First-principles data

ReCrCa2O6 (Fm-3m, No. 225) by PBE+U (remark: doubtful) => near-Fermi-level density of states (DOS, window half-width ≈ 0.2 eV) 0.242 states/eV per atom, spin polarisation in the vicinity of the Fermi level -100 %, maximum site-projected spin moment 2.670 μ_B
Ni3Pd2 (R-3m, No. 166) by DFT-PBEsol => near-Fermi-level density of states (DOS, window half-width ≈ 0.2 eV) 1.715 states/eV per atom, spin polarisation in the vicinity of the Fermi level -77.76 %, maximum site-projected spin moment 0.840 μ_B
MnCl2 (C2/m) by rVV10 => minimum distance from Cl to its nearest neighbors 2.548 Å, longest Cl–X distance (X = first-shell neighbor) 2.554 Å
Ba4CaZr5O15 (Cmmm) by BLYP => calculated lowest direct bandgap 3.302 eV
MgSiO3 (C2/m, No. 12), +2% biaxial strain in the (001) plane by DFT-PBEsol => mean atomic volume 9.4 Å3/atom [experimental value: unstrained MgSiO3 (Pbca): volume = 10.43 Å³/atom (diffraction)]
Ti2SnO6 (C2) by DFT-PBEsol => density 3.050 g cm⁻³, avg. NN distance rNN 1.818 Å, lattice parameter a 9.858 Å, b lattice parameter 5.564 Å, c-axis lattice parameter 6.165 Å, conventional-cell β 90.81 degrees
MoFe2Al (Fm-3m) by MACE-MPA-0 (machine-learned potential) => mean atomic volume 12.6 Å3/atom
NiPtMnFe (P2/m, No. 10) by DFT-PBE (remark: not the ground state) => near-Fermi-level density of states (DOS, window half-width ≈ 0.2 eV) 1.351 states/eV per atom, average Fermi velocity 2.510 10⁵ m/s, spin polarisation in the vicinity of the Fermi level -1.07 %, maximum site-projected spin moment 2.517 μ_B